Crystal & Space group & Method & Volume per atom [Å³ per atom] & measured \\
\hline
YInTe$_2$ & R$\bar{3}$m & DFT (r2SCAN) & 34.1 & - \\
TiW$_8$Bi & P4/nmm & DFT (r2SCAN) & 17.4 & - \\
GaGeAsSe & R3m & r2SCAN+rVV10 & 24.5 & - \\
ordered Ga$_{0.5}$Al$_{0.5}$N & I$\bar{4}$2d & DFT (r2SCAN) & 10.9 & - \\
BPH$_4$ & P3$_1$ & r2SCAN+rVV10 & 11.4 & - \\
TiTaO$_4$ & C2 & r2SCAN+U & 11.4 & - \\
Al$_2$Mo$_3$N$_6$ & P6$_3$/mcm & r2SCAN+rVV10 & 9.6 & - \\
VMnRuOs & F-43m & DFT (r2SCAN) & 13.6 & - \\
TiCuAu$_3$ & Cm & DFT (r2SCAN) & 15.9 & - \\
HgAl$_2$SnAs$_4$ & I$\bar{4}$2m & hybrid DFT (HSE06) & 25.4 & - \\
Ba$_3$Nb$_3$W$_2$O$_{15}$ & P4/m & optB86b-vdW & 13.7 & - \\
Nb$_3$S$_4$ & P6$_3$/m & DFT (r2SCAN) & 19.5 & - \\
Li$_2$Sn$_2$Te$_3$ & R$\bar{3}$m & r2SCAN+rVV10 & 28.2 & - \\
Pb$_2$TeF$_2$ & I4/mmm & r2SCANh & 22.6 & - \\
Sc3Ga5 & Pnma & DFT (r2SCAN) & 18.0 & - \\
Si3F10 & C2 & hybrid DFT (HSE06) & 19.6 & - \\
In$_2$PN & I$\bar{4}$2d & HSEsol & 19.4 & - \\
BaIr$_4$Be$_4$ & P4$_2$/n & DFT (r2SCAN) & 14.9 & - \\
Na3PaO4 & P2/c & r2SCAN+rVV10 & 13.7 & - \\
AuO2 & Pnnm & DFT (r2SCAN) & 14.1 & - \\
NaCaAt3 & R3c & DFT (r2SCAN) & 42.9 & - \\
Bi$_2$O$_3$ & Iba2 & hybrid DFT (HSE06) & 19.0 & Bi2O3 (P-421c): volume 16.88 Å³/atom (diffraction) \\
Tl$_2$O & Fd$\bar{3}$m & DFT (r2SCAN) & 22.9 & Tl2O (R-3m): volume 22.51 Å³/atom (diffraction) \\
TaAlB4 & P6/mmm & DFT (PBEsol) & 8.8 & - \\
BaCu$_2$As$_4$ & I4/mmm & r2SCAN+rVV10 & 22.3 & - \\
BeZn$_3$Al$_4$Sb$_4$Te$_4$ & Pm & r2SCAN+rVV10 & 27.9 & - \\
SrCaLuInTe4 & P2/m & DFT (r2SCAN) & 34.2 & - \\
Ba$_5$Hg$_2$C & I4/mmm & DFT (r2SCAN) & 39.1 & - \\
Y3NS & C2/m & DFT (PBEsol) & 20.6 & - \\
BiAl2Sn3P2S12Br & P1 & r2SCAN+rVV10 & 26.8 & - \\
Al$_3$Te$_5$ & P2$_1$/c & DFT (r2SCAN) & 33.3 & - \\
BaZrTe3 & P63/mmc & r2SCAN+rVV10 & 34.5 & - \\